According to PBEsol, rhombohedral CdPb3Se2Te2 (space group R-3m, No. 166) has a hole mass (harmonic mean over directions) of 0.401 m_e.
According to HSE06, cubic USrBa2O6 (space group Fm-3m, No. 225) has a volume of 17.6 Å³/atom.
At the LDA level, Ir3Co (space group Imm2) (spins parallel) shows a theoretical band gap of 0.00 eV.
According to rigid-ion Morse (force field), BaCaTi2O6 (space group P4/mmm) has a volume of 12.1 Å³/atom.
At the SevenNet-l3i5 (machine-learned potential) level, tetragonal Ir5Ru4 (space group I4/mmm, No. 139) shows a lowest optical phonon at the zone centre (negative if imaginary) of 85.98 cm⁻¹.
At the r2SCAN+D3(BJ) level, orthorhombic GeH3Cl (chlorogermane) (space group Cmc2_1, No. 36) shows a volume of 15.6 Å³/atom.
According to LDA, cubic FeBa4 (space group Pm-3m, No. 221) (remark: doubtful) has a bulk modulus of 19 GPa.
At the M06-2X level, C2Cl4N3P (space group Cmcm) (+1% biaxial strain in the (001) plane, other dimensions held) shows a theoretical band gap of 7.59 eV.
At the PBEsol+DMFT level, monoclinic V2TaS3Se3 (space group Cm, No. 8) (at the lattice parameters of TaMo2S3Se3) shows a theoretical band gap of 0.00 eV.
At the r2SCAN level, hexagonal ordered Hf0.25Zr0.75P (space group P-6m2, No. 187) (P-6m2 site ordering, fraction of unlike pairs = 15%) shows an energy of formation of -1.53 eV/atom.
According to HSE06, monoclinic Sn3In3Ni4 (space group P2/c, No. 13) has an energy of formation of -0.19 eV/atom.
At the SevenNet-0 (machine-learned potential) level, Ni2AuIn4 (space group R-3m) shows a shear modulus (Hill average) of 20.33 GPa, a Young's modulus (Hill average) of 56.30 GPa, an elastic constant C11 of 101.5 GPa, an elastic constant C12 of 66.71 GPa, an elastic constant C13 of 70.16 GPa and an elastic constant C33 of 117.7 GPa.
According to rev-vdW-DF2, TaCo2Ni (space group I-4m2) has a density of states within about 0.2 eV of the Fermi level of 0.851 states/eV per atom, a mean Fermi velocity of 2.269 10⁵ m/s, a spin polarisation near the Fermi level of -47.96 % and a largest spin moment on one atom of 0.911 μB.
According to PBEsol, trigonal ordered Ga0.5Al0.5As (space group P3m1, No. 156) has a volume of 22.7 Å³/atom.
At the BEEF-vdW level, monoclinic Fe2S3N (space group C2/m, No. 12) (C2/m site ordering, fraction of unlike pairs = 50%) shows a density of states within about 0.4 eV of the Fermi level of 0.448 states/eV per atom.
At the r2SCAN level, FeNiCo16 (space group C2/m) shows a net moment of 1.83 μB/atom.
At the GFN1-xTB (tight binding) level, NbW2MoS8 (space group P3m1) (remark: doubtful: it relaxed to a cell whose proportions differ from the given one's by over 8%) shows a volume of 17.0 Å³/atom.
At the r2SCAN level, orthorhombic BaTi2O5 (barium dititanate) (space group Pnma, No. 62) (uniaxial [010] strain of +0.8%) shows a volume of 13.8 Å³/atom. In experiments on unstrained BaTi2O5 (C2), the volume is 12.70 Å³/atom (293 K, diffraction).
According to WC, hexagonal HgTlNO3Cl2 (space group P6_3/mmc, No. 194) has a theoretical band gap of 3.05 eV.
According to r2SCAN, Ba5YC6 (space group C2/m) (-1.5% uniaxial strain along [010]) has a theoretical band gap of 0.00 eV.
According to HSE06, orthorhombic GaNiTa (space group Cmcm, No. 63) (remark: doubtful: it includes the strain energy of another functional's geometry) has an energy relative to the F-43m structure of 48.58 meV/atom.
According to r2SCAN-L, trigonal V2HfSiC4 (space group P3m1, No. 156) has an energy of formation of -0.12 eV/atom.
At the GAM level, MgTl2CdF6 (space group P4/mmm) (at 6 GPa) shows a mean electron mass of 0.48 m_e.
According to MACE-MPA-0 (machine-learned potential), β-PbO2 (space group P42/mnm) has a volume of 14.9 Å³/atom. When PbO2 (P42/mnm) is measured, the volume is 13.88 Å³/atom (diffraction).